Computed values

Q: What does r²SCAN+D3(BJ) give for wurtzite GaSb?
A: The calculated E_gap is 0.45 eV.
Measurements on GaSb (P63mc) find a band gap of 0.84 eV (nanostructure, monochromated valence EELS onset).

Task: estimate the PBEsol result for monoclinic TiPtNi2Si4 [Pm, monoclinic] (cell parameters taken from HfPtNi2Si4).
Answer: calculated E_gap 0.00 eV

Q: What does HSE06@PBE give for a free-standing 2D crystal of LaYGeI2 (biaxial in-plane strain ε = -1.5%)?
A: The calculated E_gap is 0.61 eV.

Q: What does B3PW91 give for cubic CsSnI3?
A: The calculated E_gap is 0.83 eV.

Q: What does WC give for orthorhombic Hf3Nb5N8 [Fmm2, orthorhombic]?
A: The calculated E_gap is 0.00 eV.

Task: estimate the r²SCAN+rVV10 result for trigonal MoVS2Se2 [P3m1, trigonal] (ε_biax = +2.4% in the (0001) plane).
Answer: calculated E_gap 0.00 eV

Task: estimate the LDA result for cubic ZnSe2 [Pa-3, cubic] (cell parameters taken from CdSe2).
Answer: calculated E_gap 0.46 eV

Q: What does PBE give for hexagonal Y2InAs3 [P-6m2, hexagonal] (cell parameters taken from Y2GaAs3)?
A: The calculated E_gap is 0.00 eV.

Q: What does LAK give for rock-salt ScP?
A: The calculated E_gap is 0.00 eV.
When ScP (Fm-3m) is measured, the band gap is 1.1 eV.

Q: What does LDA (VWN) give for orthorhombic ordered Ta0.5Nb0.5As [Imm2, orthorhombic]?
A: The calculated E_gap is 0.00 eV.

Q: What does PBEsol give for monoclinic Nb2WVO8 [C2/m, monoclinic] (remark: not the ground state)?
A: The calculated E_gap is 0.00 eV.

Q: What does r²SCAN+D3(BJ) give for ZrSnS4 [P-3m1]?
A: The calculated E_gap is 1.24 eV.

Q: What does rSCAN give for rhombohedral ordered Ge0.125Si0.875 [R3m, rhombohedral]?
A: The calculated E_gap is 0.75 eV.

Q: What does B3LYP give for trigonal ordered In0.25Ga0.75Te0.25Se0.75 [P3m1, trigonal] (under uniaxial strain of +1% in the [11-20] direction) (remark: doubtful: the step to a band edge, which was taken from another method's bands, may not hold here)?
A: The calculated E_gap is 0.75 eV.

Task: estimate the WC result for SrAl2ZrO6 [I-42m].
Answer: calculated E_gap 2.80 eV

Task: estimate the r2SCAN result for AuCuGa2O4 [P-6m2].
Answer: calculated E_gap 0.64 eV